lithium calcium aluminum fluoride LiCaAlF$_{6}$ (P$\bar{3}$1c) by revPBE => G$_{iso}$ 32.8 GPa, isotropic Young's modulus 83.0 GPa, isotropic Poisson ratio ν 0.264, elastic stiffness c11 101 GPa, elastic stiffness c12 34.8 GPa, elastic stiffness c13 40.0 GPa; vs lab value: Young's modulus = 96 GPa
cubic NbN by HSE06+D3 => G$_{iso}$ 171 GPa, isotropic Young's modulus 444 GPa, isotropic Poisson ratio ν 0.301, elastic stiffness c11 862 GPa, elastic stiffness c12 127 GPa, elastic stiffness c13 127 GPa; vs lab value: shear modulus = 165 GPa (Voigt average of elastic constants measured by neutron scattering), Young's modulus = 360 GPa (cubic, 298 K), Poisson's ratio = 0.26 (sound velocity), C11 = 608 GPa (295 K, neutron scattering), C12 = 134 GPa (295 K, neutron scattering)
α-Ca by PBE+D3 => G$_{iso}$ 7.85 GPa, isotropic Young's modulus 20.5 GPa, isotropic Poisson ratio ν 0.308, elastic stiffness c11 22.9 GPa, elastic stiffness c12 15.3 GPa, elastic stiffness c13 15.3 GPa; vs lab value: shear modulus = 7.85 GPa (0 K), Young's modulus = 20 GPa (fcc), Poisson's ratio = 0.3 (polycrystal, 298 K), C11 = 27.8 GPa (inelastic neutron scattering), C12 = 18.2 GPa
chalcopyrite CuGaSe$_{2}$ by OFR2 => G$_{iso}$ 31.1 GPa, isotropic Young's modulus 81.6 GPa, isotropic Poisson ratio ν 0.311, elastic stiffness c11 98.1 GPa, elastic stiffness c12 58.7 GPa, elastic stiffness c13 59.2 GPa
fcc Ni by RPBE => G$_{iso}$ 89.8 GPa, isotropic Young's modulus 231 GPa, isotropic Poisson ratio ν 0.286, elastic stiffness c11 255 GPa, elastic stiffness c12 142 GPa, elastic stiffness c13 142 GPa; vs lab value: shear modulus = 77 GPa, Young's modulus = 206 GPa (293 K), Poisson's ratio = 0.31 (fcc), C11 = 245 GPa (fcc), C12 = 147.3 GPa (fcc)
zinc-blende AlAs by PBEsol => G$_{iso}$ 39.7 GPa, isotropic Young's modulus 101 GPa, isotropic Poisson ratio ν 0.268, elastic stiffness c11 108 GPa, elastic stiffness c12 54.2 GPa, elastic stiffness c13 54.2 GPa; vs lab value: shear modulus = 44 GPa, Young's modulus = 116 GPa, Poisson's ratio = 0.26 (zincblende), C11 = 119.3 GPa (zinc blende, 300 K), C12 = 57.5 GPa (zincblende)
SmAlO$_{3}$ perovskite by PBE => G$_{iso}$ 110 GPa, isotropic Young's modulus 273 GPa, isotropic Poisson ratio ν 0.246, elastic stiffness c11 269 GPa, elastic stiffness c12 106 GPa, elastic stiffness c13 106 GPa; vs lab value: shear modulus = 123 GPa (perovskite, isotropic aggregate)
cubic SrF2 (Fm-3m) by revPBE => G$_{iso}$ 29.0 GPa, isotropic Young's modulus 74.2 GPa, isotropic Poisson ratio ν 0.281, elastic stiffness c11 107 GPa, elastic stiffness c12 31.6 GPa, elastic stiffness c13 31.6 GPa; vs lab value: shear modulus = 35 GPa (cubic, 293 K, polycrystal average from single-crystal data), Young's modulus = 88 GPa (298 K), Poisson's ratio = 0.29 (cubic, 293 K, polycrystal average from single-crystal data), C11 = 124 GPa, C12 = 44 GPa (single crystal)